Simulation summary

We ran HSE06 hybrid DFT on cubic perovskite lead metastannate and found that its calculated band gap is 2.20 eV. In experiments on PbSnO3 (Fd-3m), the band gap is 2.8 eV (powder, UV-vis diffuse reflectance). We ran HSE06 hybrid DFT on Si3P4 (space group #176) (remark: doubtful: the step to a band edge, which was taken from another method's bands, may not hold here) and found that its calculated band gap is 0.55 eV.